PET-OMat-S (machine-learned potential) predicts that tetragonal ZrNiAuIn (space group P4mm) has an elastic constant C11 of 120.8 GPa, an elastic constant C12 of 77.88 GPa, an elastic constant C13 of 71.62 GPa, an elastic constant C33 of 135.6 GPa and an elastic constant C44 of -2.80 GPa.
EAM (force field) gives hexagonal TaWCo6 (space group P-6m2) (biaxial ε∥ = +0.75%, (11-20) plane) an energy relative to the unstrained cell of -0.190 meV/atom and a mean in-plane stress, positive in tension of 0.287 GPa.
PBEsol predicts that hexagonal LuPdIn (space group P-62m) (biaxial ε∥ = +2%, (0001) plane) has a density of states within about 0.2 eV of the Fermi level of 0.641 states/eV per atom and a mean in-plane stress, positive in tension of 2.252 GPa.
LDA gives monoclinic lithium niobate (LiNbO3) (space group C2/m) a volume of 11 Å³/atom. As measured, LiNbO3 (R3c) has a volume of 10.63 Å³/atom (293 K, diffraction).
LDA gives monoclinic ZrSiN2O (space group Cc) a density of 3.592 g/cm³, a mean distance to the nearest neighbour of 1.723 Å, a lattice constant a of 10.09 Å, a lattice constant c of 5.317 Å, a β of the conventional cell of 91.22 ° and a mean distance from the Zr site to its 4 nearest neighbours of 2.061 Å.
HSEsol predicts that orthorhombic Cs3Mn2CrF12 (space group Amm2) has a largest spin moment on one atom of 3.276 μB.
PBE gives an atomically thin sheet of InBiSb4Se6Te3 (biaxial strain ε∥ = +2.4%) (remark: doubtful) an electron affinity of 4.6 eV.
PBEsol predicts that orthorhombic Zr3NbN4 (space group Cmmm) has a formation energy of -1.7 eV/atom.